| Compound | Space group | System | Method | Remark | Result | observed |
|---|---|---|---|---|---|---|
| ZrV2S5Te | P3m1 | - | PBEsol+DMFT | - | maximum long-time d-shell magnetic moment in the paramagnetic phase 0.653 Bohr magnetons; largest instantaneous d-shell magnetic moment 1.911 Bohr magnetons; effective mass enhancement 1.632 | - |
| Au5Mn | Cmmm | - | GGA-PBEsol | - | total magnetic moment per atom 0.71 μ_B/atom | - |
| TaPdGe | P-62m | - | LDA | - | calculated E_gap 0.00 eV | - |
| VTiGe | P4/nmm | - | GGA-PBEsol | - | formation enthalpy -0.64 eV/atom | - |
| Sr2AgCd | Amm2 | - | HSE06 | - | calculated E_gap 0.00 eV | - |
| Pt2CaBaO6 | Amm2 | - | r2SCAN+D3(BJ)-ATM | - | reciprocal of the direction-averaged inverse hole effective mass 2.147 m_0; maximum zone-centre phonon frequency ω_max of the modelled cell 680.6 1/cm; alloy formation enthalpy from the Cmcm parent compounds CaPtO3 and BaPtO3 33.33 meV/atom | - |
| InTi2N | R-3m | - | GGA-PBEsol | - | ΔE (vs. P63/mmc phase) 34.65 meV/atom | - |
| Sc2Ti3N4 | P-3m1 | on the lattice of Sc2Hf3N4 | GGA-PBEsol | - | calculated E_gap 0.00 eV | - |
| VNb | Cmmm | - | PET-OMAD-S (machine-learned potential) | - | G_H 26.43 GPa; Young's modulus (Voigt–Reuss–Hill average) 75.01 GPa; ν_VRH 0.419; isotropic aggregate V_P 4.938 km/s; shear sound speed (polycrystalline) 1.841 km/s; Debye characteristic temperature from elastic data 250.5 K | Nb0.5V0.5 (alloy, Im-3m): Debye temperature 305 K (calorimetric); VNb (alloy, Im-3m): shear modulus 39.7 GPa (Hill average of constants from in-situ neutron diffraction), Young's modulus 109.7 GPa (Hill average of constants from in-situ neutron diffraction), Poisson's ratio 0.381 (Hill average of constants from in-situ neutron diffraction) |
| WCoPt | Imm2 | -2% uniaxial strain along [010] | LDA | - | density of states within about 0.2 eV of the Fermi energy 0.758 states/eV per atom; Fermi-surface average of v_F 4.008 10⁵ m/s; strain energy per atom 3.657 meV/atom; uniaxial stress (tension positive) -4.470 GPa | - |
| Ga2AgAsSe2 | I-4m2 | - | GGA-PBEsol | without LO-TO splitting | ω_max(Γ) 266 1/cm | - |
| Cs5F4Br | C2/m | - | PET-MAD-S 1.6 (machine-learned potential) | - | mean atomic volume 31.2 Å³ per atom | - |
| Ba2Cs2AsSb | P4mm | at 2 GPa | HSE12 | - | calculated E_g (direct) 1.955 eV | - |
| PtCo4 | Immm | - | r²SCAN | without LO-TO splitting | ω_max(Γ) 252 1/cm | - |
| AgNb2 | I4/mcm | on the lattice of Nb2Pd | HISS | doubtful: the average over energy may be far from the value at the Fermi level itself, and can even change the other way | density of states within about 0.2 eV of the Fermi energy 0.786 states/eV per atom | - |
| Cu2ScLuO2Se2 | P4mm | - | GGA-PBEsol | - | formation enthalpy -1.92 eV/atom | - |